DFT results

r²SCAN gives Sr3B2N4 (space group P212121) a valence-band separation E_v1 − E_v2 of 0.00 eV. r²SCAN predicts that Sc5Ru4Ir (space group P4/mmm) has an average Sc Bader charge of 1.51 e, an average Ru Bader charge of -1.47 e and an average Ir Bader charge of -1.65 e. HSE predicts that Ag2SnSb (space group C2/m) has a bandgap calculated with spin–orbit coupling (SOC) of 0.00 eV. r²SCAN gives Hf5ZrIn6 (space group Cmmm) a density of states at the Fermi energy including spin-orbit interaction of 0.56 per eV per atom. r2SCAN+rVV10 gives Na3SrEu2Sb3 (space group Amm2) an absolute value of the nuclear quadrupole coupling constant of europium of 223 MHz and a frequency of the uppermost Eu NQR line of 66.9 MHz. r²SCAN predicts that CaCu3Se3 (space group R-3) has an unscreened Drude plasma energy of 2.31 eV, an unscreened plasma energy (minimum over polarisation directions) of 1.83 eV, a lowest plasmon excitation energy of 1.48 eV, an above-plasmon transparency window width of 0.41 eV, a percentage of solar radiation absorbed by an opaque slab of 69 % and a visible light transmittance of a 10 nm film of 86 %. r²SCAN predicts that BaPdAgSn2 (space group I-4m2) has an average Ba Bader charge of 1.30 e, an average Pd Bader charge of -0.71 e, an average Ag Bader charge of -0.42 e and an average Sn Bader charge of -0.09 e. r²SCAN gives Pd12Sn3As (space group P4/mmm) an Im ε_inter at ħω = 3 eV of 12 and an Im ε_inter at ħω = 5 eV of 5.9. In experiments on MnPt3 (Pm-3m), the saturation moment per atom is 1.01 μB. r²SCAN predicts that MnPt3 (space group P6_3/mmc) has a magnetic moment of 1.1 μB per atom. r²SCAN gives Ca2YHfP4 (space group P2/m) a density of states at the Fermi energy including spin-orbit interaction of 0.34 per eV per atom and an atomization energy per atom with SOC of 4.91 eV per atom. r2SCAN+U shifted to the HSE06 gap gives Mg2CoV2O8 (space group Cmce) a n_∞ of 2.09, an ion-clamped dielectric constant of 4.37, a refractive index at a wavelength of 589 nm of 2.17, a long-wavelength refractive-index anisotropy of 0.110, a Δn(589 nm) of 0.128 and an Abbe number of 20. r2SCAN+U predicts that Sr2CeYCu2RuO10 (space group I4mm) has an average Sr Bader charge of 1.65 e, an average Ce Bader charge of 2.36 e, an average Y Bader charge of 2.25 e, an average Cu Bader charge of 1.14 e, an average Ru Bader charge of 2.15 e and an average O Bader charge of -1.23 e. r2SCAN+rVV10 gives SrCI (space group C2/m) a computed bandgap of 3.1 eV. r²SCAN gives Zr6NiSn2 (space group P-62m) a perceptual lightness L* of 76, a color coordinate a* of -1, a b* value of 6 and a chroma in the CIE L*a*b* colour space of 6. HSE predicts that monoclinic strontium dicarbide has a computed bandgap of 3.5 eV. r²SCAN predicts that brannerite-type MgV2O6 (space group C2/m) has an average Mg Bader charge of 1.78 e, an average V Bader charge of 2.32 e and an average O Bader charge of -1.07 e.